{"formula": "wurtzite BP", "sg": "P63mc", "xc": "DFT (PBEsol)", "cell volume per atom [A^3/atom]": 11.6, "observed": "BP (F-43m): volume 11.68 Å³/atom (diffraction)"}
{"formula": "MnPSe3", "sg": "R-3", "xc": "rev-vdW-DF2", "cell volume per atom [A^3/atom]": 22.9}
{"formula": "rhombohedral GaBP2", "sg": "R3m", "case": "(0001)-plane biaxial strain: +2%", "xc": "PET-OMAD-S (machine-learned potential)", "cell volume per atom [A^3/atom]": 16.0}
{"formula": "Pb2SSe", "sg": "P4/mmm", "case": "at 3 GPa", "xc": "SevenNet-0 (machine-learned potential)", "cell volume per atom [A^3/atom]": 27.0}
{"formula": "titanium nitride", "case": "-1% axial strain in the [001] direction", "xc": "rSCAN", "cell volume per atom [A^3/atom]": 9.4, "observed": "unstrained TiN (Fm-3m): volume 9.49 Å³/atom (diffraction)"}
{"formula": "cubic Zr3HfSe8", "sg": "P-43m", "case": "at 1 GPa", "xc": "DFT (PBEsol)", "cell volume per atom [A^3/atom]": 22.9}
{"formula": "orthorhombic TiHf2O6", "sg": "Immm", "case": "at 2 GPa", "xc": "MACE-MPA-0 (machine-learned potential)", "cell volume per atom [A^3/atom]": 10.3}
{"formula": "L12 TiPd3", "sg": "Pm-3m", "xc": "DFT (PBE)", "cell volume per atom [A^3/atom]": 15.1, "observed": "volume 13.94 Å³/atom (diffraction)"}
{"formula": "orthorhombic KRbTe3", "sg": "Cmc21", "xc": "MACE-MPA-0 (machine-learned potential)", "cell volume per atom [A^3/atom]": 42.7}
{"formula": "rhombohedral In4S3Se3", "sg": "R32", "case": "(10-10)-plane biaxial strain: -2.4%", "xc": "PET-MAD-S 1.6 (machine-learned potential)", "cell volume per atom [A^3/atom]": 23.5}
{"formula": "tetragonal NiKPS4", "sg": "P42/mnm", "xc": "PET-OMat-S (machine-learned potential)", "cell volume per atom [A^3/atom]": 28.1}
{"formula": "monoclinic ZnMgSi2O6", "sg": "Cm", "case": "+2% axial strain in the [010] direction", "xc": "DFT (PBEsol)", "cell volume per atom [A^3/atom]": 10.3}
{"formula": "orthorhombic Al4Cu2NiPt", "sg": "Pmmm", "xc": "r2SCAN meta-GGA", "cell volume per atom [A^3/atom]": 13.0}
{"formula": "cubic magnesium", "sg": "Im-3m", "xc": "DFT (PBEsol)", "cell volume per atom [A^3/atom]": 22.4, "observed": "Mg (P63/mmc): volume 23.24 Å³/atom (diffraction)"}
{"formula": "hexagonal close-packed platinum", "xc": "rSCAN", "cell volume per atom [A^3/atom]": 15.5, "observed": "Pt (Fm-3m): volume 15.08 Å³/atom (diffraction)"}
{"formula": "cubic RuIn", "sg": "Pm-3m", "xc": "PW91", "cell volume per atom [A^3/atom]": 16.8}